First-principles data

Crystal & Symmetry & Functional & Remark & Calculated band gap [eV] & lab value \\
\hline
orthorhombic BaZr2O5 & Cmmm, orthorhombic & HSE06 & - & 4.37 & - \\
cubic CsH (caesium hydride) & Pm-3m, cubic & HSE06 & - & 3.65 & CsH (Fm-3m): band gap 4.4 eV (at zero pressure) \\
orthorhombic NaVF3 & Fdd2, orthorhombic & HSE06 & - & 3.73 & - \\
Cu3O4 & P21/c & HSE06 & - & 0.00 & - \\
trigonal MgSb2O6 (magnesium antimonate) & P-31m, trigonal & r²SCAN+rVV10 & - & 3.03 & MgSb2O6 (P42/mnm): optical gap 4.05 eV (the middle of three measurements from 3.86 to 4.3 eV, at an unstated temperature) \\
NaTl2ScF6 & Fm-3m & HSE06 & - & 5.72 & - \\
tetragonal Mn2Co4SnSi & P4/mmm, tetragonal & PBE & - & 0.00 & - \\
monoclinic Ba(OH)2·2H2O & Pm, monoclinic & HSE06 & - & 6.40 & - \\
PbMgOCl2 & C2/m & r2SCAN & - & 3.23 & - \\
hexagonal SrAuAs & P63/mmc, hexagonal & HSEsol & - & 0.00 & - \\
Hg2RhTaO6 & R-3 & HSE06 & - & 1.82 & - \\
Cs3MgBr4Cl & I4/mcm & r²SCAN+rVV10 & - & 4.83 & - \\
orthorhombic Ba2Ge & Pnma, orthorhombic & HSE06 & - & 0.34 & - \\
orthorhombic Bi2Sn2Se2S3 & Pnma, orthorhombic & r²SCAN+rVV10 & - & 0.45 & - \\
monoclinic Ir3Se5Br & Cm, monoclinic & HSE06 & - & 0.82 & - \\
cervantite (antimony dioxide) & - & r2SCAN & - & 2.62 & band gap 3.26 eV (powder, UV-vis absorption at room temperature) \\
RbTaS3 & P63mc & HSE06 & - & 0.97 & - \\
orthorhombic KAg2TaSe4 & Ama2, orthorhombic & HSE06 & - & 2.43 & - \\
B1 barium monosulfide & - & DD-r²SCANH with spin-orbit coupling & - & 3.83 & band gap 3.81 eV (NaCl type, single crystal, 2 K, indirect, X conduction band to Γ valence band) \\
triclinic Hg2TiI6 & P-1, triclinic & HSE06 & - & 1.41 & - \\
monoclinic Si4As2S11 & Cm, monoclinic & HSE06 & - & 3.27 & - \\
monoclinic NbTeBr3 & P2/c, monoclinic & HSE06 & - & 1.54 & - \\
SrBr2 & P21/c & HSE06 & - & 5.70 & - \\
Ho3Tl5 & Cmcm & PBE & 4f levels left out & 0.00 & - \\
monoclinic BaSrCaP2 & P21/m, monoclinic & r²SCANh & - & 2.22 & - \\
tetragonal Ho5O5Br3Cl2 & P4/nmm, tetragonal & HSE06 & 4f levels left out & 5.72 & - \\
orthorhombic LiAlS2 (lithium aluminum disulfide) & Pmc21, orthorhombic & HSE06 & - & 4.43 & - \\
monoclinic PNH3Cl3 & P21/m, monoclinic & r²SCAN+rVV10 & - & 3.32 & - \\
cubic CdFeIn4O8 & F-43m, cubic & r²SCAN+U & - & 0.33 & - \\
Li2Mg(CO3)2 & P-1 & an optimally tuned hybrid & - & 9.60 & - \\
tetragonal BaBeF4 (barium beryllium fluoride) & I41/a, tetragonal & r2SCAN & - & 8.46 & - \\
monoclinic Na3PbF6 & P21/c, monoclinic & HSE06 & - & 1.30 & - \\